Computed values

trigonal Al3PAsSb (P3m1) by PET-OMat-S (machine-learned potential) -> formation energy from the elements -0.36 eV atom⁻¹
tetragonal VHfTaO6 (P42nm) by SevenNet-l3i5 (machine-learned potential) -> average volume per atom 11.9 A^3/atom
rhombohedral MgCr3VTe8 (R3m) by mTASK -> average DOS within approximately ±0.4 eV of the Fermi level 0.324 states/eV per atom, electron spin polarization in an energy window around EF 46.96 %, largest on-site spin moment 3.666 μ_B
B2 MnPd, under biaxial strain of -3% in the (111) plane by SevenNet-l3i5 (machine-learned potential) (remark: not the ground state) -> average volume per atom 14.8 A^3/atom; vs experiment: unstrained MnPd (Pm-3m): volume 15.63 Å³/atom (diffraction)
monoclinic TeO2 (tellurium dioxide) (C2/c) by HSE06+D3 -> lattice constant a 7.207 Å, b-axis length 5.200 Å, length of lattice vector c 5.243 Å, mass density 5.504 g/cm3, mean nearest-neighbour distance 1.905 Å, cell angle beta (conventional cell) 101.4 deg; vs experiment: TeO2 (P41212): density 5.9 g/cm³
In2Ga2Te3Se3 (Cm) by rev-vdW-DF2 -> calculated Eg (direct) 0.173 eV
tetragonal Rb2AgBr7 (I4/mmm) by DFT-PBEsol -> calculated Eg 0.43 eV
Eu3Pt2Al7 (R-3m) by PBE+U -> largest on-site spin moment 6.740 μ_B
Ni6Cu5Al (Immm), -2% uniaxial strain along [010] by EAM (force field) -> average volume per atom 11.5 A^3/atom
rhombohedral Y4Au2ZnGa (R-3m) by DFT-PBEsol -> calculated Eg 0.00 eV
monoclinic C14H24N2NiO15P4 (C2/c), under biaxial strain of -2% in the (001) plane by PBEsol+DMFT -> largest local d moment surviving at long times in the paramagnet 1.843 μ_B, max. d-shell μ_inst 1.888 μ_B
chalcopyrite AgInSe2 (I-42d), +0.5% biaxial strain in the (110) plane by hybrid DFT (HSE06) -> lattice constant a 6.166 Å, length of lattice vector c 11.96 Å, mass density 5.562 g/cm3, mean nearest-neighbour distance 2.624 Å, shortest Ag nearest-neighbour distance 2.678 Å, maximum first-shell Ag–neighbour separation r_max 2.681 Å; vs experiment: unstrained AgInSe2 (chalcopyrite, I-42d): a = 6.102, c = 11.69 Å (298 K), density 5.81 g/cm³ (X-ray)